Computed values

SrO2 (space group I4/mmm), +2% uniaxial strain along [100] by r2SCAN+SOC → volume 14 Å³/atom [lab value: unstrained SrO2 (I4/mmm): volume 13.76 Å³/atom (diffraction)]
BaCdPCl (space group No. 160) by PBEsol (remark: without LO-TO splitting) → highest zone-center phonon 253 cm-1
W₂O₅ (space group No. 15), -3% biaxial strain in the (001) plane by HSE06 (remark: doubtful) → theoretical smallest direct gap 0.562 eV
Pb₄Sn₂Se₅Te (space group No. 156), +2.4% shear strain between [1-100] and [11-20] by PET-OMAD-S (machine-learned potential) → energy relative to the unstrained cell 1.317 meV/atom, shear stress 0.618 GPa
Ag2ZnGeSe4 (space group Pmn21) by HSE06 → formation energy -0.4 eV/atom
antiperovskite Sr₃SnO (space group No. 221), +1.5% shear strain between [110] and [001] by WC → energy relative to the unstrained cell 0.744 meV/atom, shear stress 0.614 GPa
C₈H₈N₄O₂ (space group No. 14), at 2 GPa by SG4 → theoretical smallest direct gap 4.369 eV
Heusler MnPd₂In by LDA (VWN) → density of states within about 0.2 eV of the Fermi level 0.491 states/eV per atom, mean Fermi velocity 6.747 10⁵ m/s, spin polarisation near the Fermi level -23.92 %, largest spin moment on one atom 3.833 μB [lab value: ordered moment 4.3 μB (powder, for Mn, neutron diffraction)]